We ran DFT-r2SCAN on SrCuLaSe3 in P21/m and found that its mean atomic volume is 28 A^3/atom.
We ran PET-OMAD-S (machine-learned potential) on orthorhombic ZrSi2C3 in #44 (+3% uniaxial strain along [010]) and found that its mean atomic volume is 12 A^3/atom.
We ran DFT-r2SCAN on monoclinic In6SbAs5 in #8 and found that its mean atomic volume is 30 A^3/atom.
When trigonal RbK2Br3 in #164 is calculated with mBEEF, the mean atomic volume is 39 A^3/atom.
When cubic LiScC in #216 (-1% uniaxial strain along [111]) is calculated with PET-OMat-S (machine-learned potential), the mean atomic volume is 12 A^3/atom.
When rock-salt yttrium arsenide is calculated with PET-OMAD-S (machine-learned potential), the mean atomic volume is 24 A^3/atom. As measured, it has a volume of 24.21 Å³/atom (diffraction).
We ran MACE-MPA-0+D3(BJ) (machine-learned potential) on tetragonal PbTiO3 in P4mm and found that its mean atomic volume is 13 A^3/atom. As measured, it has a volume of 12.67 Å³/atom (158 K, diffraction).
We ran DFT (LDA) on monoclinic CoAsO4 in #12 and found that its mean atomic volume is 10 A^3/atom.
We ran MACE-MPA-0 (machine-learned potential) on Zr3SiS in Cmcm and found that its mean atomic volume is 19 A^3/atom.
When WNi6Zn in P4/mmm (+2% biaxial strain in the (001) plane) is calculated with DFT-r2SCAN, the mean atomic volume is 11 A^3/atom.
When KGe2H3O5 in P1 is calculated with MACE-MPA-0 (machine-learned potential), the mean atomic volume is 15 A^3/atom.
We ran HSE06+D3(BJ) on Hf3S4Se2 in P3m1 and found that its mean atomic volume is 22 A^3/atom.
When tetragonal K2CsSbO4 in #82 is calculated with DFT-PBEsol, the mean atomic volume is 22 A^3/atom.
We ran DFT-PBEsol on orthorhombic Ca2Cu2AsSb in #38 and found that its mean atomic volume is 21 A^3/atom.
We ran OFR2 on rhombohedral Al3B2P3As2 in #160 (-0.75% biaxial strain in the (0001) plane) and found that its mean atomic volume is 18 A^3/atom.
When CdBe3S3Se in Pmm2 (+1.5% uniaxial strain along [100]) is calculated with TM, the mean atomic volume is 17 A^3/atom.
We ran SevenNet-l3i5 (machine-learned potential) on tetragonal ruthenium dioxide (RuO2) in #136 (+1.5% biaxial strain in the (110) plane) and found that its mean atomic volume is 11 A^3/atom. Experimentally, unstrained RuO2 (P42/mnm) has a volume of 10.46 Å³/atom (diffraction).
When orthorhombic CoBiTe in #31 is calculated with SevenNet-0 (machine-learned potential) (remark: doubtful: it relaxed to a cell whose proportions differ from the given one's by over 8%), the mean atomic volume is 23 A^3/atom.
We ran DFT-PBEsol on monoclinic potassium hydrosulfide (KHS) in #11 and found that its mean atomic volume is 22 A^3/atom.
We ran DFT-HSE06 on trigonal La6Cu2SiGeSe14 in #143 (-3.6% uniaxial strain along [1-100]) and found that its mean atomic volume is 25 A^3/atom.
When tetragonal MoPt4 in #87 is calculated with MACE-MPA-0 (machine-learned potential), the mean atomic volume is 15 A^3/atom.
When orthorhombic ordered NbAs0.125P0.875 in #35 (at 3 GPa) is calculated with SevenNet-0 (machine-learned potential), the mean atomic volume is 16 A^3/atom.
We ran DFT-HSE06 on delta-NbNi3 (+1.6% biaxial strain in the (010) plane) and found that its mean atomic volume is 12 A^3/atom. In experiments on unstrained NbNi3 (Pmmn), the volume is 12.44 Å³/atom (diffraction).
When zinc-blende ZnS in F-43m (+1% uniaxial strain along [001]) is calculated with DFT-PBEsol, the mean atomic volume is 19 A^3/atom. As measured, unstrained ZnS (F-43m) has a volume of 19.09 Å³/atom (diffraction).